Crystal & Space group & System & lab value & Functional & Remark & Result \\
\hline
rhombohedral CaGa$_{2}$AsPO$_{7}$ & R3 & - & - & PBEsol & - & electron effective mass m* 1.94 m0 \\
CsRbNp2Cu2S6 & Amm2 & - & - & MACE-MPA-0 (machine-learned potential) & - & volume 26.3 Å^3/atom \\
Cs2CuMnCl6 & I4/mmm & (100) surface, 3.6 Å film & - & HISS & - & electron affinity χ 4.82 eV \\
rhombohedral ZrS$_{2}$ & R$\bar{3}$m & - & - & HSE06+D3 & - & volume 23.8 Å^3/atom \\
tetragonal Hf$_{2}$Ni$_{2}$Au(100) surface & P4/mbm & 3.5 Å thick film & - & r2SCAN & - & average DOS within approximately ±0.2 eV of the Fermi level 0.769 states/eV per atom \\
trigonal Mg$_{3}$RhCu$_{2}$ & P$\bar{3}$m1 & - & - & BEEF-vdW & - & average DOS within approximately ±0.2 eV of the Fermi level 0.388 states/eV per atom \\
tetragonal Ag$_{5}$InSn & P4/mmm & germanium-for-tin substitution, on 1 of 4 sublattice sites & - & HSE06 & doubtful & average DOS within approximately ±0.4 eV of the Fermi level 0.322 states/eV per atom \\
orthorhombic Ca$_{3}$SiO & Imma & - & band gap = 0.87 eV (powder, diffuse reflectance) & AM05 & - & calculated VBM–CBM gap 0.00 eV \\